{"compound": "MgSiO3 (magnesium metasilicate)", "space_group": "#12", "system": "uniaxially strained by +2.25% along [010], zero transverse strain", "experiment": "unstrained MgSiO3 (R-3): highest zone-centre phonon 802 cm⁻¹ (powder, 293 K, Raman spectroscopy)", "method": "SevenNet-0 (machine-learned potential)", "remark": "without LO-TO splitting", "highest zone-center phonon frequency [cm⁻¹]": 997}
{"compound": "AuSbAsCl", "space_group": "#160", "method": "PET-MAD-S 1.6 (machine-learned potential)", "remark": "without LO-TO splitting", "highest zone-center phonon frequency [cm⁻¹]": 200}
{"compound": "HfZr2S6", "space_group": "P-3m1", "method": "PET-MAD-S 1.6+D3(BJ) (machine-learned potential)", "remark": "without LO-TO splitting", "highest zone-center phonon frequency [cm⁻¹]": 353}
{"compound": "GaLiCs2Cl6", "space_group": "#123", "method": "PET-OMat-S (machine-learned potential)", "remark": "without LO-TO splitting", "highest zone-center phonon frequency [cm⁻¹]": 372}
{"compound": "SrHF (strontium hydride fluoride)", "space_group": "#216", "method": "PBEsol", "remark": "without LO-TO splitting", "highest zone-center phonon frequency [cm⁻¹]": 831}
{"compound": "SnZnSc2", "space_group": "#123", "system": "keeping the Sc2ZnPb lattice", "method": "SevenNet-l3i5 (machine-learned potential)", "remark": "without LO-TO splitting", "highest zone-center phonon frequency [cm⁻¹]": 135}
{"compound": "Hf2N2Te", "space_group": "P-3m1", "method": "SevenNet-0 (machine-learned potential)", "remark": "without LO-TO splitting", "highest zone-center phonon frequency [cm⁻¹]": 502}
{"compound": "hcp Mg", "space_group": "P63/mmc", "experiment": "highest zone-centre phonon 7.23 THz (hcp, 290 K, Γ3+ mode, from force-constant fit to measured phonon data)", "method": "PBE", "remark": "without LO-TO splitting", "highest zone-center phonon frequency [cm⁻¹]": 250}